Task: estimate the HSE06@PBE result for a sheet of SrPbBr2I2 (C2/m) (2 layers).
Answer: theoretical smallest direct gap 3.769 eV

Q: What does LDA give for a (001) film of TiO2 (about 9 Å thick)?
A: The theoretical smallest direct gap is 2.407 eV.

Q: What does HSE06@PBE give for a two-dimensional crystal of 1T-HfSe2 (P-3m1, No. 164) (3 layers)?
A: The theoretical smallest direct gap is 2.346 eV.
Experiment gives bulk HfSe2 (1T, P-3m1) a smallest direct gap of 2.02 eV (reflectivity).

Task: estimate the HSEsol result for a (0 1 0)-oriented TiSiN2O surface (Cc, No. 9) (5.8 Å film).
Answer: theoretical smallest direct gap 3.214 eV

Q: What does r2SCAN give for the (100) surface of Cs2SnBrCl5 (I4mm) (3.7 Å film)?
A: The theoretical smallest direct gap is 3.317 eV.

Task: estimate the LDA result for a (0 1 0)-oriented InGa3AsPSb2 surface (Cm, No. 8) (10.5 Å film).
Answer: theoretical smallest direct gap 0.758 eV

Q: What does PBE0@PBE give for a (1 1 0)-oriented ZnO surface (F-43m, No. 216) (9.7 Å film)?
A: The theoretical smallest direct gap is 3.521 eV.
Experimentally, bulk ZnO (zinc blende, F-43m) has a band gap of 3.27 eV.

Task: estimate the HSE06@PBE result for WMoS4 (Pmma, No. 51).
Answer: theoretical smallest direct gap 1.950 eV
When WMoS4 (alloy, P63/mmc) is measured, the smallest direct gap is 1.92 eV (80 K, reflectance).

Q: What does HSE06@PBE give for a two-dimensional crystal of 3R-MoS2 (R3m, No. 160) (1 layer) (remark: doubtful: the step to a band edge, which was taken from another method's bands, may not hold here)?
A: The theoretical smallest direct gap is 2.439 eV.

Q: What does HSEsol give for MgZn4S5 (R3m, No. 160)?
A: The theoretical smallest direct gap is 3.351 eV.

Q: What does HSE06@PBE give for a (0001)-oriented In2S3 surface (R-3c, No. 167) (5.9 Å film)?
A: The theoretical smallest direct gap is 2.294 eV.
When bulk In2S3 (β, tetragonal, spinel type, I41/amd) is measured, the smallest direct gap is 2.03 eV.

Task: estimate the HSE06 result for a thin film exposing the (001) face of SrH2 (about 14 Å thick).
Answer: theoretical smallest direct gap 3.844 eV